Computed values

When BaAgP (P63/mmc) is calculated with r2SCAN, the volume is 26.2 Å³/atom. When it is measured, the volume is 25.76 Å³/atom (diffraction).
We ran r2SCAN on PdSn (P63/mmc) and found that its volume is 20.1 Å³/atom. Experiment gives PdSn (Pnma) a volume of 18.74 Å³/atom (diffraction).
We ran r2SCAN on Rh$_{4}$In$_{3}$Li$_{2}$NaF$_{24}$ (R$\bar{3}$) and found that its volume is 12.7 Å³/atom.
We ran r2SCAN on YGe (Cmcm) and found that its volume is 22.9 Å³/atom.
When Nb2Rh10PSe (P4/mmm) (no spin) is calculated with r2SCAN, the volume is 14.7 Å³/atom.
When SnPbP$_{4}$N$_{8}$ (Pc) is calculated with r²SCAN+rVV10, the volume is 12.9 Å³/atom.
When SnPdPr$_{2}$O$_{7}$ (Imma) is calculated with PBEsol, the volume is 13.2 Å³/atom.
We ran r²SCAN+rVV10 on AlMg$_{3}$NaTe$_{5}$ (P2$_{1}$3) and found that its volume is 31.6 Å³/atom.